Simulation summary

Within DFT-r2SCAN, RbFeF4 [P4/mbm] is found to have a volume per atom of 15.4 A^3/atom. Experiment gives RbFeF4 (Pbcm) a volume of 15.10 Å³/atom (diffraction).

Within DFT-r2SCAN, SrTh4O9 [I-4] is found to have a volume per atom of 16.0 A^3/atom.